PET-MAD-S 1.6 (machine-learned potential) run on Ag2CuSn (Pmm2) finished: volume = 17.3 Å^3/atom
DFT-PBE run on Ba2NiMoS6 (Fm-3m) finished: near-Fermi-level density of states (DOS, window half-width ≈ 0.2 eV) = 0.646 states/eV per atom
PET-MAD-S 1.6+D3(BJ) (machine-learned potential) run on InGaAlSb3 (P3m1) finished: isotropic shear modulus μ (Hill approximation) = 23.84 GPa, polycrystalline Young's modulus (Hill) = 61.42 GPa, elastic constant C11 = 83.97 GPa, elastic constant C12 = 31.72 GPa, elastic constant C13 = 27.35 GPa, elastic constant C33 = 94.50 GPa
PBE+D3(BJ) run on V2Sn3S8Se2 (P3m1), (0001)-plane biaxial strain: -1.5% finished: magnetic moment = 0.14 Bohr magnetons per atom
DFT-PBE run on LaTiO2Te (P4/mmm) finished: crystal density = 6.081 g/cm3, mean nearest-neighbour (NN) spacing = 2.389 Å, lattice parameter a = 4.191 Å, c-axis length = 5.384 Å, Te-site bond length averaged over the 2 nearest neighbours = 2.692 Å
EAM (force field) run on CoAl2 (P-3m1) (remark: doubtful: it relaxed to a cell whose proportions differ from the given one's by over 8%; without LO-TO splitting) finished: maximum zone-center phonon frequency (no LO-TO splitting) = 285 cm⁻¹
DFT-PBEsol run on B2 ZrRu, (001)-plane biaxial strain: +1.2% (remark: without LO-TO splitting) finished: maximum zone-center phonon frequency (no LO-TO splitting) = 183 cm⁻¹
MACE-MPA-0 (machine-learned potential) run on MnAg2Sn (Fm-3m) finished: lowest ω_opt(Γ) (< 0 if imaginary) = 95.18 cm⁻¹
GW (G0W0 from PBE) run on MgZnO2 (P-4m2) finished: calculated direct gap E_g,dir = 3.496 eV [experimental value: MgZnO2 (alloy, P63mc): band gap = 4.5 eV (film)]
MACE-MPA-0 (machine-learned potential) run on CdHgSSe (P3m1) finished: isotropic shear modulus μ (Hill approximation) = 13.75 GPa, polycrystalline Young's modulus (Hill) = 37.30 GPa, elastic constant C11 = 60.85 GPa, elastic constant C12 = 35.40 GPa, elastic constant C13 = 29.96 GPa, elastic constant C33 = 79.28 GPa
SevenNet-0 (machine-learned potential) run on CoRhAl (Pmmm) finished: lowest ω_opt(Γ) (< 0 if imaginary) = -79.30 cm⁻¹
DFT-PBEsol run on NaLiSnMoO6 (R3) finished: crystal density = 5.070 g/cm3, mean nearest-neighbour (NN) spacing = 1.977 Å, lattice parameter a = 5.359 Å, c-axis length = 13.45 Å, Sn-site bond length averaged over the 3 nearest neighbours = 2.040 Å
DFT-PBEsol run on TaTi3Si4 (Pmmm) finished: near-Fermi-level density of states (DOS, window half-width ≈ 0.2 eV) = 0.557 states/eV per atom
SevenNet-l3i5 (machine-learned potential) run on TiZr2Ge (R-3m) (remark: not the ground state) finished: formation energy = -0.30 eV atom⁻¹
DFT-PBEsol run on Hf2ZrSnO8 (P-4m2) (remark: doubtful) finished: reciprocal of the direction-averaged inverse hole effective mass = 1.652 m₀
DFT-PBEsol run on HfTaC2 (Cm) finished: near-Fermi-level density of states (DOS, window half-width ≈ 0.4 eV) = 0.254 states/eV per atom